Calculated properties

When the Bi_Te defect (6-fold site) in a sheet of Sb₂Te₃ (under -0.5% of biaxial strain in its plane, 8.33% Bi) is calculated with PW91, the work function is 4.5 eV. When ZrGa2-type TiAl₂ (010) (18.2 Å film) is calculated with r2SCAN (remark: doubtful: it includes the strain energy of another functional's geometry), the surface formation energy is 1.7 J/m2. When In₃GaAs₂Sb₂ (space group #6) is calculated with PBEsol, the density of states within about 0.4 eV of the Fermi energy is 0.392 states/eV per atom. We ran PBE on GeSi3C4 (space group Cm) and found that its density of states within about 0.2 eV of the Fermi energy is 0.159 states/eV per atom. When the neutral V_H defect (next to 2 Cs and 4 Rb) in CsRb₃H₄ (space group #221) (32-atom cell) is calculated with PBE, the net spin magnetization integrated over the cell is 1 μB and the largest on-site spin moment is 0.135 μB. When the As_Te defect (site 2 of 6) in HfZrSeTe₃ (space group #156) (1 in 18) is calculated with PBE+D3(BJ), the density of states within about 0.4 eV of the Fermi energy is 0.297 states/eV per atom. When orthorhombic ZnSiN₂ (010) (9.5 Å film) is calculated with PBE+D3(BJ) (remark: doubtful: it includes the strain energy of another functional's geometry), the surface formation energy is 2.4 J/m2. We ran PBEsol on an ultrathin sheet of InGa₃S₄ and found that its average nearest-neighbor distance is 2.350 Å, its vertical distance between the top and bottom atoms is 4.890 Å, its lattice parameter a is 3.628 Å, its b-axis lattice constant is 6.301 Å, its mean interatomic distance between gallium and its 4 nearest neighbouring atoms is 2.382 Å and its mean interatomic distance between indium and its 4 nearest neighbouring atoms is 2.512 Å. We ran LDA on the neutral Vac_V defect in TiVSi₄ (space group #13) (24-atom cell) and found that its average displacement of first-nearest-neighbor atoms away from the defect site is -0.026 Å and its maximum displacement of a host atom from its unrelaxed position is 0.124 Å. We ran MACE-MPA-0+D3(BJ) (machine-learned potential) on W₂MoSi₆ (001) (space group #21) (19.8 Å film) and found that its surface formation energy is 2.6 J/m2. When FeB (space group #63) is calculated with r2SCAN, the density of states within about 0.2 eV of the Fermi energy is 0.497 states/eV per atom, the average band velocity magnitude at E_F is 3.811 10⁵ m/s, the spin polarization ratio near the Fermi energy is -48.43 % and the largest on-site spin moment is 1.978 μB. In the lab, FeB (Pnma) shows an ordered moment of 1.1 μB (for Fe, 4 K, magnetisation). We ran PBE0+D4 on CdHgSeTe (11-20) (space group #156) (9.1 Å film) and found that its CBM depth below vacuum is 3.9 eV.